Simulation summary

* YCd₂ (P6/mmm, hexagonal): r²SCAN volume 24.3 A^3/atom; vs observed: YCd2 (P-3m1): volume = 24.09 Å³/atom (diffraction)
* D022 NbPd₃ (I4/mmm, tetragonal): r²SCAN volume 15.3 A^3/atom; vs observed: volume = 15.01 Å³/atom (diffraction)
* ScZrTe₂ (P6̄m2, hexagonal): GGA-PBEsol volume 23.8 A^3/atom
* IrBeB (Pmn21): r²SCAN volume 10.0 A^3/atom